DFT results

* Zr3GeB4 (P-6m2): DFT (r2SCAN) formation energy per atom -0.9 eV/atom
* calcium metaborate(I), temperature: 300: hybrid DFT (HSE06) HSE06 lattice thermal conductivity κ_lat in the c direction at 300 K from the phonon Boltzmann equation 1.98 W m⁻¹ K⁻¹
* S3TaTl (No. 62): r2SCAN+rVV10 bulk elastic modulus 40 GPa
* Ru4Si3Zn (No. 229): DFT (r2SCAN) formation energy per atom -0.5 eV/atom
* (10-14)-oriented BiNaSe2 surface (No. 166): DFT (r2SCAN) surface energy γ 0.3 J m⁻²
* Mg4O9V2 (No. 165): DFT (r2SCAN) mass density 3.83 g/cm^3, E_compound − E_competing phases 70 meV atom⁻¹, E_coh 5.57 eV/atom
* zinc nitride fluoride (No. 122), temperature: 300: Boltzmann equation in PET-OMat, on a structure that the potential relaxed and DFT didn't MLIP-BTE average phonon linewidth normalized by frequency at 300 K 64.04 %
* TiVO4 (Cmmm), (100) surface: DFT-PBEsol surface energy γ 0.4 J m⁻²
* ZnGa2SiSb4 (I-42m): HSE06+D3 calculated energy gap 1.1 eV
* LaBO3 (Cmcm): DFT (r2SCAN) average sound velocity v_m 3.47 km/s, longitudinal sound velocity along the fastest direction 7.55 km/s, slowest speed of sound in any crystal direction 2.71 km/s, Z_ac (polycrystalline) 29.7 MRayl, κ_min (Cahill, 300 K) 1.05 W m⁻¹ K⁻¹
* Ta5Co24 (I-43m), double counting: fixed, bands: r2scan, kelvin: 600: r2SCAN+DMFT at 600 K with a fixed double counting, paramagnetic, with an assumed rate for phonons DMFT-calculated specific electrical resistance at 600 K 95 μΩ·cm
* Ba5Hf4O14Pd (No. 83): hybrid DFT (HSE06) calculated SOC-corrected band gap 4.22 eV
* CrO3Ti (No. 148): DFT (r2SCAN) elastic shear modulus 108 GPa, elastic modulus (E) 279 GPa
* SbSiTe3 (No. 148): hybrid DFT (HSE06) calculated energy gap 1.1 eV [experiment: band gap = 0.6 eV (powder, optical absorption edge)]
* MgSb4Zn3 (No. 7): r2SCAN+rVV10 bulk elastic modulus 52 GPa
* (3 3 1)-oriented Ca2FO6Ta2 surface (No. 227): r2SCAN+rVV10 surface energy γ 1.0 J m⁻²
* cesium tetramolybdate (No. 146): r2SCAN+U elastic shear modulus 21 GPa, elastic modulus (E) 52 GPa
* PbThTe3 (Fddd), temperature: 300: DFT (r2SCAN) lattice contribution to the thermal conductivity at 300 K, maximized over direction (Boltzmann equation, r2SCAN functional) 0.77 W m⁻¹ K⁻¹, isotope-pure κ_ph at T = 300 K, averaged over directions (BTE, r2SCAN) 0.63 W m⁻¹ K⁻¹, four-phonon scattering rate of heat-carrying phonons normalized to their total rate at 300 K (Boltzmann equation, r2SCAN functional) 12.4 %, phonon MFP at 50% of cumulative κ_L at 300 K from the Boltzmann transport equation with r2SCAN 29.5 nm, lattice thermal conductivity κ_a at 300 K from r2SCAN BTE calculations 0.47 W m⁻¹ K⁻¹, lattice thermal conductivity along the b axis at 300 K (BTE, r2SCAN) 0.77 W m⁻¹ K⁻¹
* AgCo2LiO4 (No. 194), temperature: 300: r2SCAN+U lattice thermal conductivity along the most conductive direction at 300 K (BTE, r2SCAN+U) 49.11 W m⁻¹ K⁻¹, orientation-averaged κ_ph at 300 K with all elements monoisotopic (Boltzmann transport, r2SCAN with a Hubbard U correction) 37.20 W m⁻¹ K⁻¹, four-phonon contribution to the total scattering rate of heat-carrying phonons at 300 K (BTE, r2SCAN+U) 9.0 %, phonon mean free path at 50% cumulative lattice thermal conductivity at 300 K (BTE, r2SCAN+U) 34.2 nm, r2SCAN+U phonon thermal conductivity in the a direction at 300 K from Boltzmann transport theory 49.11 W m⁻¹ K⁻¹, b-axis lattice thermal conductivity κ_l at T = 300 K from Boltzmann transport theory at the r²SCAN+U level 49.11 W m⁻¹ K⁻¹
* AlN2Sc (No. 166): hybrid DFT (HSE06) calculated E_g^dir 3.87 eV
* (1 0 0)-oriented AgLi3Nb2O12Ta2 surface (No. 201): DFT (r2SCAN) surface energy γ 1.1 J m⁻²
* (1 1 2)-oriented HgLiS4Ta surface (No. 82): r2SCAN+rVV10 surface energy γ 0.4 J m⁻²
* (20-21)-oriented MoN3V2 surface (No. 187): DFT (r2SCAN) surface energy γ 2.7 J m⁻²
* (1 3 -1)-oriented Cl2OSb surface (No. 8): r2SCAN+rVV10 surface energy γ 0.3 J m⁻²
* LN-type zinc metatitanate: DFT (r2SCAN) ion-clamped dielectric constant 5.52, lowest zone-centre optical mode frequency 127 1/cm, wavenumber of the highest vibrational mode at the Brillouin zone center with TO–LO splitting 791 1/cm
* O10Sn3Zn4 (No. 12): DFT (r2SCAN) calculated E_g^dir 1.25 eV
* O6Sb2W (No. 42): DFT (r2SCAN) elastic shear modulus 41 GPa, elastic modulus (E) 98 GPa
* WO3 (P-3): hybrid DFT (HSE06) formation energy per atom -2.1 eV/atom [experiment: WO3 (yellow, P21/c): formation enthalpy = -840 kJ/mol (298 K)]
* indium monotelluride (No. 194): r2SCAN+rVV10 net magnetization 0.0 Bohr magnetons per atom
* GeO8Zr3 (No. 121): DFT (r2SCAN) bulk elastic modulus 218 GPa
* SnGeSe2 (R3m): DFT (r2SCAN) mass density 5.59 g/cm^3, E_compound − E_competing phases 72 meV atom⁻¹, E_coh 3.32 eV/atom
* Na2MgSc4Si8O24 (C2/m): hybrid DFT (HSE06) calculated E_g^dir 6.58 eV